Calculated properties

compound	space group	system	experimental value	method	remark	result
Al6Si5	R-3c	+2% axial strain in the [0001] direction	-	TPSS	-	CBM effective mass 0.23 m_e
Co3GaAl2In	C2/m	under biaxial strain of -3% in the (001) plane	-	PBEsol	-	density of electronic states g(E) within roughly 0.2 eV on either side of the Fermi level 0.539 states/eV per atom; spin polarization near EF 0.46 %; largest on-site spin moment 0.298 μB; avg. in-plane stress (+ = tension) -11.15 GPa
Fe9Al2Ge	P-3m1	-	-	PET-OMat-S (machine-learned potential)	-	Hill shear modulus 55.72 GPa; Hill-averaged Young's modulus 146.9 GPa; elastic stiffness c11 253.9 GPa; elastic stiffness c12 90.70 GPa; elastic stiffness c13 59.37 GPa; elastic stiffness c33 286.9 GPa
baddeleyite-type HfO2	-	under biaxial strain of -2.25% in the (001) plane	HfO2 (P21/c): a = 5.116, b = 5.172, c = 5.295 Å (on the paper's own axes); unstrained HfO2 (monoclinic, baddeleyite type, P21/c): density 10.108 g/cm³ (298 K, X-ray density)	PBEsol	-	length of lattice vector a 4.963 Å; cell parameter along the b axis 5.041 Å; unit-cell edge length c 5.355 Å; ρ_calc 10.57 g/cc; average nearest-neighbor distance ⟨dNN⟩ 2.033 Å; minimum first-shell coordination distance d_min of Hf 1.997 Å
Ti3Ru	Fm-3m	-	-	AM05	-	net magnetization 0.00 Bohr magnetons per atom
Mg4Fe6MoO16	Fmm2	-	-	PBE+U	-	average volume per atom 14.8 Å³/atom
SnHgZnTe3	I4mm	pressure: 1 GPa	-	r2SCAN	-	density of electronic states g(E) within roughly 0.2 eV on either side of the Fermi level 0.329 states/eV per atom
Mn4Co3Pt	P4/mmm	with the lattice vectors of Mn4Co3Ni	-	PBEsol	-	net magnetization 2.08 Bohr magnetons per atom
MgRh4Al3	I4/mmm	-	-	r2SCAN	-	formation energy from the elements -1.07 eV/atom
TiW2Al5	P4/mmm	+1% axial strain in the [110] direction	-	EAM (force field)	-	average volume per atom 17.1 Å³/atom
C10H7F2N3O	P-1	pressure: 2 GPa	-	r²SCAN+rVV10	doubtful	CBM effective mass 9.00 m_e
CaRhPdGe2	I-4m2	-	-	LDA	doubtful: it includes the strain energy of another functional's geometry	formation energy from the elements -0.77 eV/atom
Cr4Co2CAs	P-3m1	with the lattice vectors of Cr4Zn2CAs	-	PBEsol	-	calculated bandgap 0.00 eV
SbS2	C2/m	starting from the C2 structure	-	r²SCAN+D3(BJ)	-	total energy with respect to the C2/m structure 0.76 meV per atom
NaCrO2	C2/m	with the lattice vectors of InCrO2	-	HSE06	-	net magnetization 0.00 Bohr magnetons per atom
Mg2Sc2Pd3Pt9	Cm	Cm ordered phase, 42% dissimilar pairs	-	optB88-vdW	doubtful: it includes the strain energy of another functional's geometry	formation energy from the elements -0.83 eV/atom